Computed values

r2SCAN meta-GGA gives BiAgBa (P6<sub>3</sub>/mmc) a volume of 33.5 Å³/atom. Measurements on it find a volume of 32.39 Å³/atom (diffraction).
GGA-PBE predicts that Mg4HfSiO8 (C2/m) (+1% uniaxial strain along [010]) (remark: doubtful) has a hole mass (harmonic mean over directions) of 3.711 m_e.
PET-MAD-S 1.6 (machine-learned potential) gives InCuPd<sub>2</sub> (P3m1) (remark: without LO-TO splitting) a highest zone-center phonon frequency of 236 cm-1.
PET-OMat-S (machine-learned potential) predicts that FeTiCa<sub>2</sub>O<sub>6</sub> (P4/mmm) has a shear modulus (Hill average) of 84.33 GPa, a Young's modulus (Hill average) of 215.1 GPa, an elastic constant C11 of 274.7 GPa, an elastic constant C12 of 96.85 GPa, an elastic constant C13 of 97.53 GPa and an elastic constant C33 of 304.7 GPa.
GGA-PBE predicts that AuNaCl<sub>2</sub> (Amm2) has a computed band gap of 0.00 eV.
GGA-PBEsol gives SbAsNb2O8 (P1, No. 1) a computed smallest direct gap of 1.994 eV.
r2SCAN+D3(BJ) gives ReMo<sub>3</sub>S<sub>8</sub> (Pmm2) (+0.8% biaxial strain parallel to (010)) a longest distance from Re to its first shell of neighbours of 2.401 Å and a strain normal to the (010) plane of -0.391 %.
GGA-PBE predicts that YBi2O4Cl (P4/mmm) (remark: doubtful) has a hole mass (harmonic mean over directions) of 1.038 m_e.
GGA-PBEsol gives Sn3Ge4Si3 (Cm) (-3% biaxial strain in the (001) plane, other dimensions held) a density of states within about 0.2 eV of the Fermi level of 0.119 states/eV per atom, an energy relative to the unstrained cell of 23.04 meV/atom and a mean in-plane stress, positive in tension of -5.035 GPa.
GW (G₀W₀@PBE) gives MoSSe (P6<sub>3</sub>mc) (ε_[1-100] = +0.8%, uniaxial) (remark: doubtful) a computed band gap of 1.18 eV. Experimentally, MoSSe (P3m1) has an optical gap of 1.78 eV (film, 1 layer, 0 K, photoluminescence of the neutral exciton).
AM05 gives hexagonal close-packed cadmium (-2% biaxial strain parallel to (0001)) a lowest optical phonon at the zone centre (negative if imaginary) of 51.89 cm⁻¹.
GGA-PBEsol predicts that a 2D sheet of BiSbTe<sub>3</sub> has a computed band gap of 0.68 eV.
r2SCAN meta-GGA gives SrAl2HfO6 (R32) a lattice constant a of 5.250 Å, a lattice constant c of 12.76 Å, a density of 6.803 g/cm³ and a mean distance to the nearest neighbour of 1.953 Å.
DFT-LDA gives PtNa<sub>2</sub>O<sub>2</sub> (Immm) (-2.4% biaxial strain parallel to (001)) a computed band gap of 1.30 eV.
r2SCAN meta-GGA gives IrCo2Si6 (P-3m1) a volume of 13.4 Å³/atom.
GGA-PBE predicts that Al<sub>2</sub>CoRu (P4/mmm) has a density of states within about 0.2 eV of the Fermi level of 0.531 states/eV per atom and a mean Fermi velocity of 4.150 10⁵ m/s.